With DFT-LDA, we obtain for NbCr₃Al₂C₂ (P3m1) a density of states within about 0.2 eV of the Fermi level of 0.701 states/eV per atom.
With r2SCAN+SOC, we obtain for ScZr4TiSn4 (P4/m) a density of states within about 0.2 eV of the Fermi level of 0.887 states/eV per atom.
Calculations on C₄F₆ (R3̄m) with r2SCAN+D3(BJ) (remark: doubtful) yield a volume of 13.6 Å³/atom.
With DFT (PBEsol), we obtain for Pt₄NiAg (P4/mmm) (non-spin-polarized) a density of states within about 0.4 eV of the Fermi level of 1.279 states/eV per atom and an energy relative to the ferromagnetic start of 24.68 meV per Ni atom.
With rVV10, we obtain for TiTa₂SnS₈ (P2/m) a lowest optical phonon at the zone centre (negative if imaginary) of 23.06 cm⁻¹.
With DFT (PBEsol), we obtain for SrCaPtCuAl₄ (P1) a formation energy of -0.56 eV/atom.
Calculations on Al₂Ti₂O₇ (C2/m) with MACE-MPA-0 (machine-learned potential) yield a volume of 11.8 Å³/atom.
With DFT (PBEsol), we obtain for beta-Y₂Si₂O₇ a volume of 13.0 Å³/atom. Experiment gives it a volume of 12.92 Å³/atom (280 K, diffraction).
Calculations on Hf2V3Cu (R-3m) with MACE-MPA-0 (machine-learned potential) yield a lowest optical phonon at the zone centre (negative if imaginary) of 65.66 cm⁻¹.
Calculations on V4Mo3Ru2 (P-3m1) (at 2 GPa) with PET-OMAD-S (machine-learned potential) yield a volume of 13.6 Å³/atom.
With DFT (PBEsol), we obtain for CdCu8 (I4/mmm) a formation energy of 0.04 eV/atom.
Calculations on C49 HfGe₂ with DFT (r2SCAN) yield a formation energy of -0.48 eV/atom.